Hg2K [Imma], +2.4% uniaxial strain along [100] / PBE (remark: doubtful) / unit-cell edge length a: 5.499 angstrom / length of lattice vector b: 8.166 angstrom / lattice constant c: 9.266 angstrom / mean NN distance: 3.330 angstrom / shortest Hg–neighbor distance in the first coordination shell: 3.169 angstrom / longest center-to-vertex distance in the Hg coordination polyhedron: 3.251 angstrom; vs experiment: Hg2K (Imma): a = 5.16, b = 8.1, c = 8.77 Å (diffraction, on the paper's own axes)